Relaxed structures from a DFT study of interstitial Ag in NbO2 (I41/a)

They can include metastable forms and reference structures, such as a clean host or a free molecule. Learned potentials proposed many of the starting structures, and made any amorphous part.

A periodic cell (AgNb64O128, charge +1), relaxed in r2SCAN:
193
Lattice="6.8629 6.8629 8.9857 -6.8629 6.8629 8.9857 0 -13.7257 5.9905" pbc="T T T"
Nb 1.566 1.641 2.766
O -0.364 -5.137 2.972
O 0.377 -1.688 3.07
O -0.389 1.558 3.066
O 1.729 3.039 4.305
O -1.818 -0.42 4.521
O 1.847 0.355 4.51
Nb 1.833 -1.644 4.647
Nb -1.752 1.939 4.601
Nb 1.848 -5.211 5.805
O -0.18 -12.004 5.915
O 0.169 -8.637 5.949
Nb -1.943 -2.109 5.946
Ag -0.002 0.034 5.866
O -3.285 1.743 5.879
O 0.206 -2.119 5.953
O 3.81 1.851 6.043
Nb 1.948 2.108 6.038
O -0.205 2.157 6.045
O -0.117 -5.135 6.054
Nb 1.718 -8.486 7.349
Nb -1.723 -4.995 7.284
Nb -1.812 1.619 7.328
Nb 1.721 5.144 7.3
Nb 1.744 -1.927 7.379
O -1.798 -0.372 7.446
O 1.769 0.41 7.435
O 1.628 -10.51 7.523
O -1.726 -7.023 7.478
O 1.729 -6.558 7.509
O 1.794 -3.809 7.492
O -1.834 3.644 7.542
O -1.698 -10.114 7.606
O -1.734 -3.045 7.678
Nb -5.155 5.255 7.65
O 1.762 3.168 7.764
Nb 5.022 5.163 8.741
Nb -1.569 -8.519 8.827
Nb -5.043 1.682 8.796
Nb -1.562 5.179 8.838
O -0.346 -5.154 8.925
O 3.602 -5.143 8.933
O 0.39 -1.568 8.923
O -0.377 1.694 8.916
O 0.346 -8.575 9.043
O -3.092 -5.111 8.959
O -3.589 -1.694 8.975
O 3.077 -1.634 8.967
Nb 1.554 1.573 8.992
O -3.105 1.708 9.008
O 3.639 1.72 8.954
O 0.364 5.129 9.003
O -3.62 5.15 9.026
O 3.111 5.156 9
Nb 1.569 -5.207 9.141
Nb -1.564 -1.646 9.209
Nb -5.135 -1.603 10.338
Nb 5.12 1.891 10.349
Nb -5.135 4.948 10.319
O 1.704 -3.613 10.364
O -1.631 -3.219 10.445
O 5.143 6.535 10.438
O 1.734 6.987 10.438
O -1.799 -9.907 10.48
O -1.729 -7.17 10.459
O 1.728 -6.706 10.488
O -1.691 -0.125 10.5
O 5.129 -0.131 10.529
O -5.132 0.328 10.494
O 1.72 0.327 10.523
O -5.131 3.036 10.508
O 1.745 3.008 10.482
O -1.733 3.82 10.457
O 5.114 3.845 10.478
O -1.728 6.529 10.47
O -5.173 6.984 10.462
Nb -1.717 -5.243 10.62
O 5.122 -3.214 10.559
Nb -1.73 1.909 10.645
Nb 1.742 4.96 10.612
Nb 1.721 -8.735 10.685
Nb 1.722 -1.681 10.677
Nb -5.312 -5.18 11.81
Nb 1.851 -5.167 11.836
O 0.16 5.119 11.841
Nb 1.836 8.538 11.789
O 0.118 -8.589 11.918
O 3.316 -8.537 11.931
Nb -1.854 -1.69 11.857
Nb 5.314 -1.646 11.852
O -3.246 1.709 11.938
O -0.169 1.728 11.915
O -3.751 5.141 11.944
O -3.794 -8.56 11.966
O -3.266 -5.124 11.986
O -0.168 -5.094 12.021
O 3.778 -5.128 11.982
O -3.772 -1.752 11.998
O 3.258 -1.661 12.031
O 3.752 1.707 11.966
O 3.223 5.121 12.006
Nb 5.306 5.277 11.96
O -0.169 8.549 12.015
O 3.784 8.51 11.996
O -3.272 8.563 11.981
O 0.18 -1.725 12.055
Nb -5.303 1.672 12.126
Nb -1.85 -8.515 12.169
Nb 1.84 1.696 12.22
Nb -1.816 5.176 12.168
O 5.117 3.691 13.206
Nb -1.729 -4.975 13.285
Nb 1.731 -1.904 13.334
Nb -1.71 1.603 13.314
Nb 1.65 5.248 13.294
Nb -1.721 8.737 13.283
O 5.193 -7.008 13.413
O 1.706 -6.583 13.423
O -5.138 -3.82 13.438
O 5.113 -3.033 13.434
O -5.107 0.127 13.405
O -5.034 3.214 13.415
O -5.144 -6.533 13.45
O 1.751 -3.836 13.52
O -1.724 -3.049 13.516
O -1.721 -0.335 13.505
O 5.161 -0.285 13.532
O 1.671 0.141 13.539
O -1.71 3.615 13.544
O -1.776 6.723 13.55
O 1.694 7.167 13.486
O 1.712 9.89 13.46
O -1.756 -6.995 13.557
Nb 5.133 -4.965 13.622
O 1.613 3.233 13.573
Nb -5.134 -1.894 13.669
Nb 5.143 1.715 13.665
Nb -1.552 5.176 14.828
O -0.369 -5.167 14.935
O 3.607 -5.205 14.926
Nb 1.559 1.67 14.866
O 3.056 5.005 14.925
O -0.366 8.554 14.91
O -3.091 -5.115 14.958
O -3.597 -1.746 14.969
O 0.379 -1.74 14.961
O 3.086 -1.741 14.975
O -3.072 1.699 14.991
O -0.396 1.697 15.001
O 3.547 1.67 15.021
O 0.366 5.169 15.038
Nb -5.008 -5.177 15.096
Nb 1.55 -5.223 15.103
Nb -1.551 -1.688 15.143
Nb 5.013 -1.7 15.117
O -3.573 5.118 15.101
Nb 1.552 8.545 15.121
Nb 5.142 -5.184 16.281
O 1.736 -3.654 16.392
O -1.678 -3.26 16.395
O 1.777 6.999 16.4
O 1.712 10.106 16.406
O -1.614 10.488 16.377
O -1.694 -0.165 16.477
O 1.676 0.306 16.506
O 1.717 3.062 16.455
O -1.707 3.831 16.492
O -1.687 6.554 16.462
Nb -1.723 -5.267 16.613
Nb 1.712 -1.625 16.649
Nb -1.728 1.9 16.614
Nb 1.72 4.983 16.665
Nb -1.646 8.472 16.654
Nb -1.847 -1.721 17.795
O -0.177 1.781 17.905
O 0.171 5.176 17.938
O -3.771 -1.76 17.996
O 0.176 -1.786 18.038
O 3.26 -1.721 18.018
O 0.166 11.993 18.035
Nb 1.847 1.715 18.144
O -0.158 8.601 18.109
Nb -1.838 5.183 18.159
Nb 1.729 -1.905 19.326
Nb -1.715 1.62 19.292
O -1.678 -0.311 19.433
O -1.719 -3.068 19.485
O 1.692 0.16 19.463
O 1.682 3.254 19.544
O 0.395 -1.704 20.939
O -0.379 1.737 20.978
O 0.371 5.162 21.003
Nb -1.56 -1.675 21.072

A periodic cell (AgNb32O64, charge +1), relaxed in r2SCAN with forces of up to 0.14 eV/Å left:
97
Lattice="-6.8629 -6.8629 -2.9952 -6.8629 6.8629 -2.9952 0 0 -11.981" pbc="T T T"
O -12.047 0.165 -16.406
O -10.624 -1.645 -15.049
O -10.095 1.738 -14.934
O -7.009 1.732 -14.926
Nb -8.701 -1.704 -14.792
Nb -5.147 -1.563 -13.639
Nb -8.562 1.837 -13.646
Nb -5.154 5.019 -13.639
O -5.152 -3.584 -13.457
O -8.533 -3.292 -13.453
O -11.882 0.421 -13.45
Nb -11.867 -1.459 -13.354
O -8.517 -0.158 -13.395
O -5.127 0.373 -13.437
O -5.123 3.07 -13.428
O -8.564 3.787 -13.431
Nb -5.267 -5.118 -12.147
Nb -1.864 -1.752 -12.148
Nb -8.461 -1.748 -12.145
O -6.511 -1.696 -11.971
O -3.78 -1.75 -11.973
O -9.938 1.72 -12.049
O -3.187 1.664 -11.974
O -7.191 -5.166 -11.939
O -7.24 1.78 -11.877
O -6.469 5.087 -11.88
O -10.455 -1.699 -11.836
Nb -5.258 1.727 -11.843
Nb -11.867 1.814 -11.789
Nb -8.466 5.13 -11.845
Nb -1.617 1.553 -10.666
O -5.072 0.161 -10.612
O -5.12 -3.768 -10.52
O -8.595 -3.111 -10.532
O -1.669 -0.39 -10.461
O -11.98 0.211 -10.51
O -4.78 3.229 -10.484
O -8.696 -0.411 -10.436
Nb -8.732 1.464 -10.358
O -8.942 3.652 -10.446
Nb -8.558 -5.036 -10.31
Nb -5.169 -1.836 -10.33
Ag -6.857 3.433 -9.793
O -6.756 -1.741 -9.091
Nb -4.899 1.6 -9.111
O -7.001 -5.126 -9.035
O -10.688 -1.768 -9.01
O -3.637 -1.672 -8.996
O -7.098 1.402 -9.007
O -3.013 1.631 -9.036
O -6.646 5.469 -9.002
Nb -8.738 -1.818 -8.801
O -10.143 1.674 -8.831
Nb -5.227 -1.584 -7.689
O -1.754 -0.161 -7.621
Nb -8.573 1.833 -7.606
O -5.249 3.044 -7.605
O -8.51 3.818 -7.597
Nb -5.158 5.034 -7.605
O -8.641 -0.228 -7.524
O -12.017 0.326 -7.508
O -5.153 -3.546 -7.351
O -5.14 0.349 -7.44
O -8.609 -3.299 -7.347
Nb -12.034 -1.578 -7.31
Nb -5.272 -5.149 -6.142
Nb -8.45 -1.707 -6.133
Nb -1.959 -1.579 -6.113
O -3.278 1.765 -6.052
O -7.221 -5.187 -5.985
O -6.53 -1.676 -5.954
O -3.846 -1.568 -5.996
O -9.928 1.696 -6.027
O -7.232 1.701 -6.025
O -6.507 5.157 -6.025
O -10.49 -1.738 -5.941
Nb -11.872 1.702 -5.814
Nb -5.273 1.713 -5.825
Nb -8.455 5.149 -5.822
Nb -1.709 1.596 -4.672
O -5.182 3.268 -4.553
O -8.586 3.581 -4.571
O -5.141 -3.781 -4.501
O -8.585 -3.062 -4.479
O -8.605 -0.341 -4.514
O -5.182 0.198 -4.51
Nb -8.565 -4.996 -4.366
O -1.776 -0.331 -4.416
Nb -5.164 -1.86 -4.341
Nb -8.556 1.573 -4.322
Nb -4.993 1.742 -3.164
O -6.992 -5.153 -3.128
O -3.61 -1.745 -3.057
O -6.693 -1.683 -3.043
O -3.081 1.686 -2.961
O -6.707 5.096 -2.935
O -1.699 -0.199 -1.512

A periodic cell (AgNb64O128, charge +1), relaxed in r2SCAN:
193
Lattice="6.8629 6.8629 8.9857 -6.8629 6.8629 8.9857 0 -13.7257 5.9905" pbc="T T T"
O -0.371 -5.168 2.947
O 0.362 -1.693 2.948
Nb 1.562 1.725 2.857
O -0.371 1.706 3.002
O -1.695 -3.273 4.408
O -1.712 -0.18 4.451
O 1.723 0.347 4.474
O 1.749 3.078 4.473
Nb -1.728 1.88 4.619
Nb 1.701 -1.567 4.665
Nb 1.841 -5.133 5.811
Nb -1.853 -1.731 5.808
O -0.157 -11.997 5.923
O 0.155 -8.573 5.926
O -0.149 1.73 5.853
O 3.756 1.666 5.929
O 0.167 -1.75 6.049
O -3.217 1.677 5.98
O -0.177 -5.142 6.052
Nb 1.826 1.736 6.174
Nb 1.709 -8.422 7.3
Nb -1.738 -4.989 7.325
Nb 1.719 -1.87 7.334
Nb -1.639 1.566 7.294
Nb 1.638 5.301 7.297
O -1.738 -7.03 7.527
O 1.711 -6.501 7.491
O 1.725 -3.805 7.498
O -1.739 -3.061 7.505
O -1.694 -0.359 7.473
O 1.707 0.164 7.512
O -4.807 3.223 7.492
O -1.71 3.583 7.542
O 4.789 3.641 7.504
O 1.701 -10.422 7.604
O -1.715 -10.113 7.565
O 1.705 3.293 7.558
Nb -5.021 5.4 7.621
Nb -1.568 -8.552 8.839
Nb -4.906 1.597 8.846
Nb 1.575 1.71 8.816
Nb -1.584 5.156 8.815
Nb 4.898 5.271 8.849
O -3.608 -1.717 8.945
O 0.359 -8.547 8.998
O -3.101 -5.153 8.966
O -0.389 -5.158 8.957
O 3.588 -5.161 8.96
O 0.368 -1.705 8.962
O 3.069 -1.741 8.984
O -3.016 1.611 8.958
O -0.358 1.7 9.015
O 0.345 5.172 9.019
O 3.008 5.275 8.976
Nb 1.541 -5.147 9.136
Nb -1.564 -1.705 9.134
O 3.571 1.643 9.114
O -3.583 5.212 9.11
Nb -5.165 -1.598 10.3
Nb 5.139 1.836 10.346
Nb -5.149 5.036 10.344
O 1.699 -6.68 10.431
O 1.677 -3.599 10.422
O -1.715 -3.258 10.412
O -1.712 -0.174 10.445
O -5.226 3.058 10.378
O 5.211 3.814 10.382
O -1.75 -9.922 10.463
O -1.737 -7.196 10.469
O 5.112 -0.216 10.482
O -5.112 0.334 10.526
O 1.673 0.342 10.489
O 1.716 3.073 10.455
O -1.727 3.799 10.465
O -1.694 6.528 10.483
O 5.096 6.547 10.534
O 1.689 7.05 10.467
O -5.121 7.089 10.487
Nb 1.718 -8.716 10.619
O 5.175 -3.294 10.602
Nb -1.701 1.868 10.641
Nb 1.69 4.999 10.641
Nb -1.729 -5.275 10.653
Nb 1.705 -1.58 10.66
Nb -5.304 -5.134 11.816
Nb 1.842 -5.144 11.806
Nb -1.861 -1.72 11.801
Nb 5.292 -1.713 11.84
Nb 1.846 8.598 11.809
O 0.14 -8.581 11.858
O -3.768 -8.517 11.919
O -0.174 1.745 11.946
O 3.787 1.724 11.941
O -3.272 1.768 11.9
O 0.159 5.136 11.943
O 3.259 5.108 11.911
O -3.798 5.159 11.94
O 3.217 -8.531 11.969
O -3.268 -5.12 12.017
O -0.182 -5.117 12.029
O 3.759 -5.131 11.983
O -3.786 -1.715 11.979
O 0.158 -1.725 12.05
O 3.249 -1.713 12.027
O -3.251 8.59 12.017
O 3.766 8.579 11.994
Nb -5.291 1.718 12.134
Nb 1.845 1.719 12.144
Nb -1.86 5.163 12.143
Nb 5.282 5.16 12.134
O -0.162 8.599 12.057
Nb -1.838 -8.575 12.163
Nb -1.73 -4.984 13.318
Nb 1.713 -1.876 13.326
Nb -1.743 1.568 13.31
Nb 1.726 5.277 13.307
Nb -1.727 8.725 13.318
O 5.075 -7.005 13.373
O -5.146 -3.776 13.446
O -5.156 0.189 13.425
O -5.166 3.278 13.407
O -1.721 -7.016 13.515
O 1.674 -6.499 13.483
O -5.034 -6.442 13.501
O 1.716 -3.804 13.5
O 5.125 -3.054 13.464
O -1.736 -3.05 13.496
O -1.735 -0.347 13.482
O 5.134 -0.342 13.465
O 1.722 0.178 13.5
O 1.692 3.265 13.534
O -1.719 3.6 13.507
O -1.685 6.695 13.535
O 1.72 7.218 13.514
O 1.723 9.929 13.529
Nb 5.134 -4.989 13.636
Nb -5.146 -1.849 13.63
Nb 5.145 1.581 13.651
Nb 1.544 1.707 14.813
Nb -1.572 5.128 14.807
O 3.588 -5.139 14.935
O -3.604 -1.694 14.929
O -3.077 -5.111 14.981
O -0.379 -5.14 14.956
O 0.363 -1.684 14.953
O 3.076 -1.703 14.968
O -3.097 1.706 14.984
O -0.387 1.7 14.98
O 3.593 1.713 15.002
O -3.617 5.128 15.002
O 3.091 5.112 14.971
O 0.358 5.161 14.99
Nb 1.553 -5.153 15.133
Nb -1.569 -1.711 15.131
Nb 4.999 -1.713 15.149
O -0.388 8.629 15.068
Nb 1.595 8.566 15.116
Nb -5.002 -5.059 15.167
Nb 5.147 -5.247 16.285
O 1.692 -3.592 16.405
O -1.7 -3.253 16.423
O -1.72 -0.176 16.425
O 1.721 3.05 16.449
O -1.739 3.779 16.435
O 1.788 7.004 16.365
O 1.709 0.348 16.454
O -1.841 6.442 16.488
Nb -1.705 -5.279 16.644
Nb 1.701 -1.577 16.646
Nb -1.738 1.851 16.64
Nb 1.716 4.985 16.628
Nb -1.856 8.326 16.607
Ag -0.006 10.296 17.172
Nb -1.859 -1.711 17.803
O -0.174 1.718 17.909
O 0.144 5.144 17.893
O -3.776 -1.682 17.985
O 0.154 -1.722 18.038
O 3.246 -1.717 18.008
O -0.222 8.254 17.951
O 0.208 12.338 17.961
Nb 1.842 1.703 18.133
Nb -1.868 5.065 18.161
Nb 1.718 -1.856 19.305
Nb -1.723 1.579 19.298
O -1.733 -3.06 19.514
O -1.709 -0.36 19.515
O 1.663 0.167 19.529
O 1.68 3.262 19.512
O -0.363 1.688 21.005
O 0.36 5.176 20.982
O 0.381 -1.77 21.057
Nb -1.603 -1.706 21.112

A periodic cell (AgNb64O128, charge +3), relaxed in r2SCAN with forces of up to 0.12 eV/Å left:
193
Lattice="6.8629 6.8629 8.9857 -6.8629 6.8629 8.9857 0 -13.7257 5.9905" pbc="T T T"
Nb 1.593 1.683 2.77
O -0.316 1.647 3.039
O -0.349 -5.062 3.062
O 0.374 -1.837 3.105
O -1.739 -0.322 4.221
O 1.73 3.081 4.328
Nb 1.804 -1.429 4.6
O 1.827 0.437 4.552
Nb -1.701 1.685 4.654
Ag -0.021 -3.314 5.548
O -0.162 -12.023 5.931
O 0.194 -8.486 5.92
O -3.324 1.748 5.861
O -0.166 -5.454 5.973
Nb -1.953 -1.286 5.956
O 0.192 -1.236 6.006
O -0.117 1.775 6.031
O 3.786 1.788 6.036
Nb 2.014 -5.19 6.113
Nb 1.855 2.043 6.052
Nb 1.725 -8.545 7.343
Nb -1.707 -5.005 7.335
Nb 1.753 -1.581 7.345
Nb -1.759 1.589 7.259
Nb 1.75 5.19 7.291
O 1.773 -3.713 7.42
O -1.692 -3.025 7.422
O 1.821 0.382 7.418
O 1.796 -6.551 7.522
O -1.773 3.606 7.476
O -1.617 -10.165 7.557
O -1.718 -7.058 7.599
Nb -5.155 5.238 7.65
O -1.802 -0.353 7.683
O 1.728 3.239 7.737
Nb 5.029 5.167 8.74
Nb -5.011 1.722 8.796
Nb -1.551 5.142 8.798
Nb -1.55 -8.639 8.896
O -3.07 -5.112 8.941
O -0.325 -5.124 8.935
O 3.624 -5.075 8.925
O -3.573 -1.751 8.938
O 0.402 -1.709 8.933
O -0.347 1.678 8.883
O 3.605 1.692 8.932
O 0.393 -8.558 8.997
O 3.098 -1.639 9.01
O -3.094 1.689 9.01
Nb 1.575 1.692 8.993
O -3.611 5.1 9.009
O 0.369 5.162 8.989
O 3.128 5.168 9.003
Nb 1.598 -5.127 9.157
Nb -1.545 -1.755 9.204
Nb -5.087 -1.667 10.314
Nb 5.143 1.634 10.283
Nb -5.137 4.985 10.307
O -1.735 -7.227 10.434
O 5.154 -3.096 10.393
O 5.122 3.7 10.389
O -1.713 3.766 10.414
O -1.756 6.504 10.442
O 1.729 7.027 10.413
O -1.689 -10.01 10.514
O 1.759 -6.662 10.463
O 1.716 -3.601 10.463
O -1.702 -3.307 10.466
O -1.646 -0.207 10.473
O -5.109 0.324 10.521
O 1.731 0.341 10.503
O 1.776 3.059 10.476
O 5.184 6.458 10.491
O -5.161 6.961 10.523
Nb -1.71 -5.312 10.648
O -5.126 -3.607 10.606
Nb -1.706 1.842 10.571
O -5.101 3.03 10.56
Nb 1.742 5.025 10.601
Nb 1.732 -8.702 10.664
Nb 1.704 -1.616 10.676
O 5.185 -0.295 10.729
Nb -5.292 -5.193 11.823
Nb 1.865 -5.165 11.844
Nb -1.821 -1.748 11.85
O -0.117 1.738 11.809
O 0.165 5.11 11.835
Nb 1.848 8.572 11.785
O 0.159 -8.516 11.942
O 3.322 -8.523 11.89
Nb 5.316 -1.882 11.92
O 3.778 1.722 11.943
Nb 5.268 4.954 11.877
O -3.796 -8.549 11.971
O -3.268 -5.14 12.016
O -0.153 -5.127 12.021
O 3.812 -5.047 11.972
O -3.758 -1.654 12.026
O 3.267 -1.706 11.985
Nb -5.256 1.63 11.997
O -3.178 1.685 11.963
O -3.783 5.105 11.959
O 3.23 5.164 11.988
O -0.197 8.568 11.994
O 3.77 8.57 11.976
Nb -1.845 -8.589 12.109
O 0.195 -1.739 12.093
Nb -1.826 5.109 12.094
O -3.265 8.568 12.051
Nb 1.847 1.728 12.208
O 5.186 -7.02 13.342
Nb -1.717 -5.028 13.301
Nb -1.595 1.554 13.256
Nb 1.659 5.283 13.287
Nb -1.718 8.718 13.334
O -5.174 -6.543 13.435
O 1.769 -6.538 13.442
Nb 1.759 -1.873 13.358
O 4.939 3.807 13.445
O -1.743 6.665 13.444
O 1.661 7.205 13.449
O 1.666 9.903 13.448
O -1.75 -7.041 13.531
O -5.139 -3.773 13.492
O 1.763 -3.816 13.497
O -1.74 -3.081 13.527
O 5.158 -3.071 13.516
O -1.664 -0.355 13.492
O 5.081 -0.387 13.497
O 1.742 0.158 13.528
O -5.076 0.35 13.498
O -4.971 2.991 13.494
O -1.701 3.552 13.485
Nb -5.126 -1.87 13.62
Nb 5.091 1.502 13.604
O 1.722 3.273 13.569
Nb 5.138 -5.067 13.675
Nb -1.548 5.123 14.726
Nb 1.586 1.702 14.84
O -3.092 -5.168 14.928
O -3.615 -1.631 14.937
O -2.983 1.647 14.922
O -0.369 8.538 14.923
O -0.381 -5.181 14.962
O 3.618 -5.157 14.998
O 0.387 -1.706 14.953
O 3.116 -1.729 14.989
O -0.35 1.711 15.014
O 3.612 1.651 15.046
O 0.369 5.141 15.009
O -3.584 5.168 15.006
O 3.043 5.264 14.962
Nb -4.999 -5.226 15.102
Nb 1.539 -5.18 15.093
Nb -1.544 -1.702 15.13
Nb 1.579 8.556 15.103
Nb 5.037 -1.719 15.227
Nb 5.173 -5.3 16.337
O -1.693 6.506 16.293
O -5.165 -3.645 16.442
O 1.686 -3.621 16.383
O -1.74 -3.275 16.392
O 1.755 3.082 16.432
O 1.708 7.038 16.424
O 1.669 10.114 16.376
O -1.635 10.477 16.405
O -1.705 -0.149 16.468
O 1.699 0.338 16.507
O -1.727 3.862 16.497
Nb -1.753 -5.294 16.635
Nb -1.677 1.915 16.628
Nb 1.716 5.005 16.645
Nb -1.666 8.451 16.647
Nb 1.714 -1.601 16.655
Nb -1.833 -1.722 17.766
O -0.155 1.836 17.928
O 0.176 -1.754 18.048
O 3.262 -1.773 18
O -3.77 -1.736 17.973
O 0.187 5.19 18.016
Nb -1.83 5.412 17.98
O 0.163 11.969 18.034
Nb 1.865 1.738 18.129
O -0.112 8.571 18.071
Nb 1.734 -1.901 19.325
Nb -1.708 1.618 19.327
O -1.677 -0.282 19.397
O 1.702 0.182 19.445
O -1.717 -3.072 19.452
O 0.386 -1.676 20.921
O -0.374 1.823 20.97
O 0.378 5.223 20.991
Nb -1.554 -1.722 21.053

A periodic cell (AgNb64O128, charge +3), relaxed in r2SCAN with forces of up to 0.16 eV/Å left:
193
Lattice="6.8629 6.8629 8.9857 -6.8629 6.8629 8.9857 0 -13.7257 5.9905" pbc="T T T"
Nb 1.55 1.695 2.825
O 0.37 -1.681 2.981
O -0.373 1.703 3.06
O -1.621 -3.192 4.4
O -1.813 -0.108 4.395
Nb -1.283 -5.171 4.502
O 1.688 0.354 4.501
O 1.686 3.067 4.471
Nb 1.738 -1.589 4.648
Nb -1.765 1.94 4.623
Nb -1.822 -1.657 5.721
Nb 1.577 -5.186 5.789
O -3.298 1.707 5.946
O -0.217 1.734 5.898
O 3.73 1.74 5.934
O -0.161 -11.988 5.966
O 0.212 -8.616 6
O 0.17 -1.701 6.05
Nb 1.812 1.707 6.126
O -0.353 -5.172 6.285
Nb 1.779 -8.478 7.335
Nb 1.727 -1.871 7.335
Nb -1.748 1.714 7.28
Nb 1.703 5.213 7.304
O -1.72 -0.303 7.416
O 5.096 3.645 7.387
O -1.735 -7.239 7.483
O 1.828 -6.518 7.489
O 1.806 -3.818 7.483
O -1.681 -2.983 7.532
O 1.687 0.177 7.489
O 1.596 3.255 7.533
Nb -1.906 -4.851 7.628
Nb -5.147 5.294 7.641
O -1.639 3.632 7.658
O -1.598 -9.953 7.823
Nb 1.53 1.695 8.806
Nb 5.004 5.178 8.83
Nb -5.027 1.71 8.937
Nb -1.567 5.22 8.898
O 0.382 -8.494 8.962
O -0.37 -5.204 8.996
O -3.212 -5.139 9.04
O -3.571 -1.713 8.993
O 0.381 -1.652 8.999
O 3.083 -1.655 8.964
Nb -1.534 -1.405 9.037
O -3.077 1.632 8.968
O -0.402 1.556 9.013
O 3.524 1.734 8.988
O -3.593 5.173 9.032
O 3.041 5.194 8.996
O 0.384 5.271 9.036
Nb -1.571 -8.261 9.084
Nb 1.574 -5.182 9.071
O 3.72 -5.112 9.1
O -1.654 -3.026 10.25
Nb 5.104 1.917 10.224
O 1.722 -3.595 10.31
Nb -5.145 -1.606 10.317
Nb -5.142 5.016 10.31
O 1.742 -6.658 10.437
O 5.138 -3.21 10.41
O 5.126 6.601 10.437
O -1.743 -9.838 10.48
O 5.12 -0.096 10.476
O -5.196 0.336 10.534
O 1.739 0.358 10.542
O -5.12 3.079 10.526
O 1.695 3.141 10.495
O -1.71 3.787 10.481
O 5.067 3.846 10.498
O -1.719 6.534 10.538
O -5.138 7.028 10.531
Nb 1.707 -8.742 10.611
O -1.711 -7.074 10.628
O -1.72 -0.319 10.599
Nb -1.724 1.876 10.607
O 1.674 7.214 10.592
Nb -1.728 -4.971 10.699
Nb 1.778 -1.634 10.667
Nb 1.725 5.22 10.658
Nb 1.89 -5.111 11.743
Nb 5.335 -1.646 11.735
O 6.511 1.825 11.744
Nb -5.301 -5.167 11.769
O 0.163 -8.55 11.901
O 3.23 -8.531 11.926
O -3.732 -1.781 11.93
O -3.266 1.705 11.928
O -0.188 1.729 11.947
Nb 1.922 1.838 11.927
O -0.22 8.599 11.937
O -3.76 -8.588 11.972
O -3.313 -5.138 11.987
O -0.126 -5.063 12.012
O 3.808 -5.072 11.979
Nb -1.835 -2.007 12.021
O 0.201 -1.737 11.952
O 3.832 1.743 12.041
O 0.2 5.044 11.956
O -3.776 5.143 11.969
O 3.211 5.061 12.026
Nb 5.308 5.252 12.035
O 3.689 8.688 11.952
Nb 1.775 8.897 11.982
O 3.273 -1.602 12.09
O -3.289 8.574 12.058
Nb -1.85 -8.562 12.214
Nb -5.296 1.707 12.187
Nb -1.85 5.143 12.173
Nb -1.744 1.531 13.229
Nb -1.731 -4.979 13.287
O 5.149 -3.03 13.323
O 5.459 -0.242 13.343
Nb -1.737 8.758 13.31
O -5.166 -6.516 13.436
O 1.697 -6.514 13.383
O -5.155 -3.809 13.423
Nb 1.686 -1.912 13.352
O -5.112 0.1 13.417
O 1.563 0.4 13.444
Nb 1.695 5.356 13.375
O -1.691 -7.007 13.515
O 5.079 -7 13.509
O 1.703 -3.821 13.489
O -1.715 -0.399 13.466
O 1.683 3.035 13.514
O -5.161 3.296 13.469
O -1.726 3.581 13.526
O -1.691 6.704 13.509
O 1.674 7.245 13.455
Nb -5.101 -1.878 13.631
O -1.641 -3.046 13.701
O 1.686 9.928 13.681
Nb 5.071 -4.975 13.762
Ag 3.524 -0.039 14.368
Nb -1.572 5.151 14.802
O -3.098 -5.112 14.928
O -3.56 -1.738 14.932
O 0.38 -1.628 14.939
O -3.183 1.708 14.861
O -0.374 8.588 14.949
Nb 1.529 -5.312 14.969
O -0.398 -5.181 15.011
O 3.136 -2.041 15.047
O -0.488 1.731 15.018
O 3.878 1.977 15.04
O 0.383 5.105 15.022
O 3.102 5.123 14.971
O -3.603 5.18 15.042
Nb -5.051 -5.156 15.112
O 3.497 -5.186 15.106
Nb 5.149 -2.177 15.088
Nb 1.363 1.709 15.053
Nb -1.557 -1.64 15.238
Nb 1.53 8.576 15.249
Nb 5.129 -5.086 16.349
O 1.562 -3.743 16.252
O 1.715 0.275 16.43
O 1.756 3.072 16.421
O -1.703 6.559 16.41
O -5.137 -3.612 16.537
O -1.702 -3.211 16.493
O -1.772 -0.096 16.536
Nb -2.132 1.905 16.478
O -1.769 3.805 16.468
O 1.754 7.027 16.488
O 1.743 10.119 16.501
Nb -1.8 -5.238 16.604
Nb 1.765 5.055 16.643
Nb -1.78 8.493 16.58
Nb 1.702 -1.819 16.678
O -0.452 1.785 17.715
Nb -1.84 -1.663 17.875
O 3.296 -1.667 17.941
O 0.187 5.141 17.884
O -0.206 8.625 17.922
O -3.787 -1.718 18.011
O 0.158 11.983 18.013
O 0.146 -1.691 18.064
Nb 1.503 1.694 18.097
Nb -1.833 5.223 18.072
Nb 1.745 -1.841 19.292
O 1.733 0.146 19.448
O -1.735 -3.045 19.533
O -1.715 -0.249 19.478
Nb -1.409 1.653 19.504
O 1.683 3.261 19.483
O 0.354 -1.688 20.949
O 0.375 5.105 20.974
Nb -1.568 -1.647 21.131
O -0.388 1.733 21.193
